Task: estimate the r2SCAN+U+rVV10 result for CuFe2Cl6 in Cc, monoclinic.
Answer: E_f -1.0 eV atom⁻¹

Task: estimate the r2SCAN result for SrBeSi5 in Cmc21, orthorhombic.
Answer: modulus of rigidity (G) 60 GPa and Young modulus 144 GPa

Q: What does r2SCAN+U give for NiGeWO6 in Pbcn?
A: The net spin moment is 0.0 μ_B/atom.

Task: estimate the r2SCAN result for CuAl2PN4 in Pmn21.
Answer: net spin moment 0.0 μ_B/atom

Task: estimate the r2SCAN result for TmPtScO5 in P-1, triclinic (remark: 4f moments left out).
Answer: net spin moment 0.0 μ_B/atom

Q: What does HSE06 give for Sr5GeP2 in C2/c, monoclinic?
A: The E_f is -0.9 eV atom⁻¹.

Task: estimate the r2SCAN result for Ti4In3B2 in Pmmm, orthorhombic.
Answer: mean atomic volume 16 Å³ per atom

Task: estimate the r2SCAN result for Na3LiFe4O12 in R3, rhombohedral.
Answer: largest atomic magnetic moment 2.32 μB, magnetic polarization J 0.00 T and min(E_non-FM) − EFM -93 meV per magnetic atom

Task: estimate the r2SCAN+rVV10 result for YAu3P2 in Cm, monoclinic.
Answer: calculated density 9.62 g/cm3, formation energy ΔEcp relative to the most competing phases 73 meV atom⁻¹, cohesive energy 4.41 eV atom⁻¹ and Fermi-level density of states 0.20 per eV per atom

Task: estimate the r2SCAN result for ZrRu2O5 in C2/m.
Answer: calculated minimum direct band gap 0.21 eV

Q: What does r2SCAN+U give for In2O3 in P-4m2?
A: The calculated density is 6.56 g/cm3 and the Fermi-level density of states is 0.087 per eV per atom.
As measured, In2O3 (D5_3, Ia-3) has a density of 7.179 g/cm³.

Q: What does r2SCAN give for TaFe2 in Fd-3m, cubic?
A: The net spin moment is 1.4 μ_B/atom.

Q: What does r2SCAN+rVV10 give for CuAu5Se3 in P1, triclinic?
A: The mean atomic volume is 21 Å³ per atom.

Q: What does r2SCAN give for CaFeCoAl2 in I-4m2, tetragonal?
A: The calculated density is 4.02 g/cm3, the formation energy ΔEcp relative to the most competing phases is 340 meV atom⁻¹, the cohesive energy is 3.74 eV atom⁻¹ and the Fermi-level density of states is 0.52 per eV per atom.

Q: What does G₀W₀@r2SCAN give for germanium(IV) oxide in C2/m, monoclinic?
A: The minimum over k of Ec(k) − Ev(k) in r2SCAN-based G0W0 is 4.86 eV and the difference between the direct and fundamental band gaps (G0W0 from r2SCAN) is 0.01 eV.
As measured, GeO2 (rutile, P42/mnm) has a band gap of 4.68 eV (10 K, optical absorption).

Task: estimate the r2SCAN result for Ni4PdPt (010) in Pmm2, orthorhombic.
Answer: γ_surf 2.2 J m⁻²

Q: What does r2SCAN+DMFT at 600 K with a fixed double counting, paramagnetic give for CrAl4C4 in P21/m, monoclinic (double counting: fixed, bands: r2scan, kelvin: 600)?
A: The charge gap of the paramagnetic DMFT solution is 0.0 eV, the largest dynamically screened local magnetic moment along a single axis in the paramagnetic phase (DMFT) is 1.42 μB and the max. local √⟨m_z²⟩ (DMFT) is 2.31 μB.

Q: What does PBEsol+DMFT at 600 K with a fixed double counting give for B2 CoGa in Pm-3m, cubic (double counting: fixed, bands: pbesol, kelvin: 600)?
A: The percentage of magnetic-ion-derived states at the poorer edge of the DMFT gap Eg, reported as 0 if Eg is zero or set by a wide band is 0.00 %.

Q: What does r2SCAN give for Mn2AlSn3Si3 in Cmcm, orthorhombic?
A: The calculated density is 5.95 g/cm3, the formation energy ΔEcp relative to the most competing phases is 118 meV atom⁻¹, the cohesive energy is 3.83 eV atom⁻¹ and the Fermi-level density of states is 0.35 per eV per atom.

Q: What does r2SCAN+D4 give for GeAsSe in P-3m1, trigonal?
A: The net spin moment is 0.0 μ_B/atom.

Q: What does r2SCAN+rVV10 give for BiMo2O7 in P21?
A: The largest atomic magnetic moment is 0.23 μB, the magnetic polarization J is 0.00 T, the absolute value of the spin polarization at EF is 1 % and the min(E_non-FM) − EFM is -48 meV per magnetic atom.

Task: estimate the r2SCAN result for FeOs4Al3 in P4/mmm, tetragonal.
Answer: mean atomic volume 13 Å³ per atom

Task: estimate the r2SCAN+U result for anatase titanium(IV) oxide.
Answer: calculated density 3.86 g/cm3 and formation energy ΔEcp relative to the most competing phases -151 meV atom⁻¹
When it is measured, the density is 3.9 g/cm³ (anatase, theoretical density).

Q: What does r2SCAN give for D03 Ta3W?
A: The calculated density is 17.36 g/cm3, the formation energy ΔEcp relative to the most competing phases is 24 meV atom⁻¹, the cohesive energy is 8.00 eV atom⁻¹ and the Fermi-level density of states is 0.98 per eV per atom.

Task: estimate the r2SCAN+U+rVV10 result for Cu4PtO5 in P42/m, tetragonal.
Answer: min(E_non-FM) − EFM -32 meV per magnetic atom

Q: What does HSE06 give for Ru2WO6 in P42/mnm (remark: the magnetic order is undecided)?
A: The net spin moment is 0.0 μ_B/atom.

Task: estimate the r2SCAN result for Ba3Mn4Hg2As4 in P-3m1.
Answer: largest atomic magnetic moment 4.12 μB, magnetic polarization J 0.00 T, absolute value of the spin polarization at EF 0.00 % and min(E_non-FM) − EFM -235 meV per magnetic atom

Task: estimate the r2SCAN result for MnInGaAlO6 in P31m, trigonal (remark: the magnetic order is undecided).
Answer: net spin moment 0.1 μ_B/atom

Q: What does r2SCAN+rVV10 give for LaCF in C2/m?
A: The modulus of rigidity (G) is 43 GPa and the Young modulus is 112 GPa.

Task: estimate the r2SCAN result for Sr2Nb2O5 in Cmcm.
Answer: E_f -2.9 eV atom⁻¹

Task: estimate the r2SCAN+U+rVV10 result for K4Mg2OsTaO6F6 in I4/mmm.
Answer: modulus of rigidity (G) 85 GPa and Young modulus 209 GPa

Q: What does r2SCAN give for the (10-10) surface of Ti3W2B4C3 in P-6m2?
A: The γ_surf is 2.9 J m⁻².